Computed values

hybrid DFT (HSE06) gives Ge3SiO8 in Cmmm a calculated band gap E_g of 4.53 eV.

DFT (PBEsol) gives orthorhombic tungsten monoboride in Cmcm a volume of 10.4 Å³ per atom. In the lab, WB (I41/amd) shows a volume of 10.27 Å³/atom (diffraction).

r2SCAN+rVV10 predicts that tetragonal Ba4Bi2N in I4/mmm has a heat of formation of -1.03 eV/atom.

DFT (r2SCAN) predicts that orthorhombic SrTcO3 in Imma has a magnetization M of 0.00 Bohr magnetons per atom.

r2SCAN+rVV10 gives orthorhombic Sc3GeTe2 in Immm a shear modulus G of 46 GPa and a Young's modulus of 114 GPa.

DFT (r2SCAN) gives Mn2TaGa in Fm-3m a B_0 of 114 GPa.

DFT (r2SCAN) gives MgAl2SiN4 in I-42m a r2SCAN-BTE κ_l ∥ a at 300 K of 125.68 W/(m K), a lattice thermal conductivity along the b axis at 300 K (BTE, r2SCAN) of 125.68 W/(m K), a r2SCAN BTE lattice thermal conductivity along c at 300 K of 118.84 W/(m K), a r2SCAN BTE mean free path Λ_50 at 50% thermal conductivity accumulation at 300 K of 169.1 nm, an average lattice thermal conductivity κ_L at 300 K without isotope scattering (Boltzmann transport equation, r2SCAN) of 131.51 W/(m K) and a four-phonon scattering fraction for heat-carrying modes at 300 K from the Boltzmann transport equation with r2SCAN of 1.8 %.

DFT (r2SCAN) gives L12 TiZn3 in Pm-3m a D_calc of 6.95 g/cm3, a signed distance to the hull of all other phases (positive above) of 1 meV atom⁻¹, a cohesive energy per atom of 2.50 eV/atom and a DOS at E_F of 0.62 per eV per atom.